{"formula": "Ta2CuAl5", "sg": "P4/mmm", "xc": "DFT-PBEsol", "calculated energy gap [eV]": 0.00}
{"formula": "ordered Mg0.5Cd0.5S0.5Te0.5", "sg": "R3m", "case": "-1% equibiaxial strain in (11-20)", "xc": "GLLB-SC", "calculated energy gap [eV]": 2.02}
{"formula": "stannite-type Cu2ZnSnS4", "case": "+0.8% [001] uniaxial strain", "xc": "revPBE+D3(BJ)", "calculated energy gap [eV]": 0.17}
{"formula": "KLaPbNbO6", "sg": "F-43m", "case": "under an applied pressure of 2.5 GPa", "xc": "DFT (LDA)", "calculated energy gap [eV]": 0.00}
{"formula": "AlN", "xc": "PBE0@PBE", "calculated energy gap [eV]": 6.17, "expt.": "band gap = 6.2 eV (wurtzite, 300 K, direct)"}
{"formula": "In7CCl12", "sg": "R-3", "xc": "r2SCAN+D4", "calculated energy gap [eV]": 0.00}
{"formula": "YBO3", "sg": "Pnma", "case": "under an applied pressure of 3 GPa", "xc": "DFT-PBEsol", "remark": "doubtful", "calculated energy gap [eV]": 4.74}
{"formula": "Te", "sg": "C2/m", "case": "at 4 GPa", "xc": "DFT-HSE06", "calculated energy gap [eV]": 0.00, "expt.": "Te (trigonal) at ambient pressure: band gap = 0.33 eV (thermal gap)"}
{"formula": "Ag2La2Si3O10", "sg": "I4/mmm", "case": "using the Na2La2Si3O10 cell parameters", "xc": "PBE0", "calculated energy gap [eV]": 3.56}
{"formula": "NaBiS2", "sg": "R-3m", "case": "+2% [11-20] uniaxial strain", "xc": "HSE03", "calculated energy gap [eV]": 1.84, "expt.": "NaBiS2 (alloy, Fm-3m): band gap = 1.4 eV (nanostructure, optical absorption)"}
{"formula": "In2Si2O7", "sg": "Fd-3m", "case": "using the In2Ge2O7 cell parameters", "xc": "HSE06@PBE", "calculated energy gap [eV]": 2.88}
{"formula": "NiAs-type TiS", "case": "-1% [0001] uniaxial strain", "xc": "optB88-vdW", "calculated energy gap [eV]": 0.00}
{"formula": "ordered Ta1.5Nb0.5O5", "sg": "Pmm2", "xc": "PBE+U", "calculated energy gap [eV]": 1.79}
{"formula": "Ni3Ag3Sn2", "sg": "P4mm", "case": "at 2 GPa", "xc": "DFT-PBEsol", "calculated energy gap [eV]": 0.00}
{"formula": "LiCaP", "sg": "P-62m", "case": "(0001) in-plane biaxial strain of +2%, no out-of-plane cell relaxation", "xc": "HSE06@PBE", "calculated energy gap [eV]": 2.37}
{"formula": "MgCuO2", "sg": "P4mm", "case": "on the lattice of MgSnO2", "xc": "PBE+D3(BJ)", "calculated energy gap [eV]": 0.00}
{"formula": "HfSnS4", "sg": "P-3m1", "xc": "HSE06@PBE", "calculated energy gap [eV]": 1.95}
{"formula": "SnSi2O6", "sg": "C2", "case": "(010) in-plane biaxial strain of +2.4%, no out-of-plane cell relaxation", "xc": "DFT (LDA)", "calculated energy gap [eV]": 3.00}
{"formula": "SnS", "case": "2D form, in-plane εxx = εyy = +1.5%", "xc": "HSE06@PBE", "calculated energy gap [eV]": 1.88}
{"formula": "Ce2SrPbO6", "sg": "R3", "xc": "HSEsol", "calculated energy gap [eV]": 3.55}
{"formula": "Rb2S", "sg": "P63/mmc", "case": "using the K2S cell parameters", "xc": "DFT-PBEsol", "calculated energy gap [eV]": 2.71}
{"formula": "TlGa3AlP5", "sg": "R3m", "xc": "DFT-HSE06", "calculated energy gap [eV]": 1.43}
{"formula": "NiPdRh4S8", "sg": "F-43m", "xc": "DFT-r2SCAN", "calculated energy gap [eV]": 0.00}
{"formula": "Ga3P2As", "sg": "Imm2", "xc": "DFT-r2SCAN", "calculated energy gap [eV]": 1.71}